Task: estimate the DFT (r2SCAN) result for Sr2AlMnO5F in Pmmm, no. 47 (remark: not the ground state).
Answer: magnetic moment 0.3 μB/atom

Q: What does PBE+D3(BJ) give for Sn3CuO4 in P4mm (-2.4% biaxial strain in the (100) plane, other dimensions held)?
A: The magnetic moment is 0.1 μB/atom.

Measurements on unstrained Ni1.5Mn1.5Sn (alloy, Fm-3m) find a saturation moment per atom of 1 μB (3 K, SQUID M(H) extrapolated from 7 T to zero field).
Q: What does DFT (PBEsol) give for Mn3Ni3Sn2 in Amm2, no. 38 ((001) plane strained biaxially by -1.2%)?
A: The magnetic moment is 0.8 μB/atom.

Q: What does DFT (r2SCAN) give for Mo2CrN3 in R-3, no. 148 (remark: doubtful)?
A: The magnetic moment is 0.3 μB/atom.

Q: What does DFT (PBE) give for Mn2PF in R-3m, no. 166?
A: The magnetic moment is 0.0 μB/atom.

Task: estimate the hybrid DFT (HSE06) result for TiCrO4 in Pmn21.
Answer: magnetic moment 0.3 μB/atom

Task: estimate the DFT (r2SCAN) result for AgZnVO4 in P4122, no. 91.
Answer: magnetic moment 0.0 μB/atom

Task: estimate the DFT (r2SCAN) result for HfCrN2 in P-6m2, no. 187.
Answer: magnetic moment 0.6 μB/atom